Calculated properties

Calculations on lead magnesium sulfide (PbMgS2) (R-3m, no. 166) with AM05 yield a hole mass (harmonic mean over directions) of 0.330 m_e.
Calculations on TiMoS2Se2 (P3m1, no. 156) (+1.5% uniaxial strain along [11-20], other dimensions held) with PBE+D3(BJ) yield an energy relative to the unstrained cell of 1.972 meV/atom and a uniaxial stress, positive in tension of 2.388 GPa.
Calculations on indium gallium aluminum oxide (In2GaAlO6) (R3, no. 146) (+1.6% biaxial strain in the (0001) plane, other dimensions held) with GGA-PBE (remark: doubtful) yield a hole mass (harmonic mean over directions) of 2.103 m_e.
With GGA-PBEsol, we obtain for tungsten aluminum boride (WAl2B2) (Imm2, no. 44) a lattice constant a of 3.184 Å, a lattice constant b of 7.114 Å, a lattice constant c of 5.482 Å, a density of 6.940 g/cm³ and a mean distance to the nearest neighbour of 2.032 Å.
With GGA-PBE, we obtain for Sn2Ge2SeTe3 (Cm, no. 8) (-3% uniaxial strain along [001], other dimensions held) an energy relative to the unstrained cell of 4.072 meV/atom and a uniaxial stress, positive in tension of -1.484 GPa.
Calculations on L12 MnZn3 (Pm-3m) (no spin) with RPBE yield a calculated band gap of 0.00 eV.
With SevenNet-0 (machine-learned potential), we obtain for potassium lithium tantalum oxide (KLiTa2O6) (R32, no. 155) an energy of formation of -2.66 eV/atom.
Calculations on chalcopyrite CuAlSe2 (I-42d, no. 122) (-1.5% biaxial strain in the (001) plane) with HSE yield a calculated band gap of 2.35 eV. As measured, unstrained CuAlSe2 (chalcopyrite, I-42d) has a band gap of 2.65 eV (110 K, direct).
With PET-MAD-S 1.6+D3(BJ) (machine-learned potential), we obtain for GaIn2NAs2 (I-4m2, no. 119) an elastic constant C44 of 47.50 GPa, a Poisson's ratio (Hill average) of 0.298, a Vickers hardness (empirical estimate) of 5.636 GPa, a longitudinal speed of sound in a polycrystal of 4.663 km/s, a transverse speed of sound in a polycrystal of 2.501 km/s and an elastic Debye temperature of 299.1 K.
Calculations on ordered Cd0.5Hg0.5Te (P3m1, no. 156) (at 4 GPa) with MACE-MPA-0+D3(BJ) (machine-learned potential) yield a lowest optical phonon at the zone centre (negative if imaginary) of 10.99 cm⁻¹.
With DFT-LDA, we obtain for tungsten rhenium sulfide (WReS4) (P21/m, no. 11) a density of states within about 0.4 eV of the Fermi level of 0.324 states/eV per atom.
With HSE, we obtain for a freestanding sheet of ordered In0.75Ga0.25Te (-1.5% biaxial strain in its plane) a calculated band gap of 2.20 eV.
With MACE-MPA-0 (machine-learned potential), we obtain for titanium vanadium oxide (TiVO4) (I-4m2, no. 119) (at 8 GPa) a volume of 11.1 Å³/atom.
With DFT-LDA, we obtain for barium lanthanum gold oxide (Ba2LaAu3O7) (Pmmm, no. 47) a calculated band gap of 0.00 eV.
With HSE, we obtain for WTe2 (Pmn21) a calculated band gap of 0.00 eV. In the lab, WTe2 (1T' monolayer, Pmn21) shows a band gap of 0.06 eV (monolayer, film, ARPES).
Calculations on zirconium tungsten sulfide (ZrWS4) (P-6m2, no. 187) (-2% biaxial strain in the (0001) plane) with GFN1-xTB (tight binding) (remark: doubtful: it relaxed to a cell whose proportions differ from the given one's by over 8%) yield a volume of 18.5 Å³/atom.